Simulation summary

[r2SCAN meta-GGA] Ti4NbN4 [I4/m, no. 87]: net magnetic moment μ = 0.00 μ_B/atom
[r²SCAN+DMFT at 600 K] Ti6ON2 [P-31m, no. 162]: relative DMFT spectral weight of the magnetic ions at the poorer gap edge (taken as 0 for no gap or a gap set by a wide band) = 0.00 %
[PBEsol+DMFT at 600 K with a fixed double counting, paramagnetic] Ti4NbTe8 [Cm], double counting: fixed, bands: pbesol, kelvin: 600: E_g (DMFT, paramagnetic) = 0.0 eV, mass renormalisation factor within DMFT = 1.34, Sommerfeld coefficient γ per formula unit from DMFT = 26.1 mJ/(mol K²), largest persistent on-site moment along one axis in the paramagnetic DMFT solution = 0.38 μB, largest DMFT instantaneous local moment m_inst along the spin quantisation axis = 1.80 μB
[diffusion Monte Carlo on cohesion (with LDA's fixed nodes)] CsSb2S4 [P-1, no. 2]: E_coh (DMC) = 3.20 eV/atom
[r²SCAN+U] ZnMoO4 [P2/c]: cell volume per atom = 10.9 Å³ per atom [measured: ZnMoO4 (P-1): volume = 14.27 Å³/atom (diffraction)]
[r2SCAN meta-GGA] Bi2FeO6 [C2, no. 5]: net magnetic moment μ = 0.00 μ_B/atom
[r2SCAN meta-GGA] La327-2222 [Cmcm, no. 63]: E_form = -2.78 eV/atom
[r²SCAN+rVV10] Rb2TeSe2 [Cmc21, no. 36]: net magnetic moment μ = 0.00 μ_B/atom